DFT results

Task: estimate the PBEsol result for MgCd3Hg2Te6 (P3m1, #156) (+1.2% [1-100] uniaxial strain).
Answer: atomic volume 34.3 A^3/atom

Q: What does GFN1-xTB (tight binding) give for Sn6PbSi3 (R3m, #160)?
A: The atomic volume is 30.9 A^3/atom.

Q: What does vdW-DF3-opt2 give for Al5C3N (P63mc, #186) (-1% [11-20] uniaxial strain)?
A: The atomic volume is 11.4 A^3/atom.
In experiments on unstrained Al5C3N (P63mc), the volume is 11.22 Å³/atom (diffraction).

Task: estimate the HSE06 result for HgCdS2 (Cm, #8).
Answer: atomic volume 25.7 A^3/atom

Task: estimate the r²SCAN result for Ca3STe2 (I4/mmm, #139).
Answer: atomic volume 29.6 A^3/atom

Task: estimate the r²SCAN result for InMnVBr6 (P312, #149).
Answer: atomic volume 28.9 A^3/atom

Q: What does r²SCAN give for PtCu2 (I4/mmm, #139)?
A: The atomic volume is 12.7 A^3/atom.

Q: What does HISS give for L12 Mg3In (Pm-3m, #221)?
A: The atomic volume is 22.6 A^3/atom.

Task: estimate the r²SCAN result for ScInGaN3 (P3m1, #156).
Answer: atomic volume 11.2 A^3/atom

Q: What does r²SCAN give for MgHgSn2As3P (P1) (+2.25% biaxial strain in the (001) plane)?
A: The atomic volume is 27.8 A^3/atom.

Task: estimate the r²SCAN+SOC result for Ni3Si (P63/mmc).
Answer: atomic volume 10.4 A^3/atom

Task: estimate the PBEsol0+SOC result for Al2TaNbO8 (Imm2, #44).
Answer: atomic volume 10.1 A^3/atom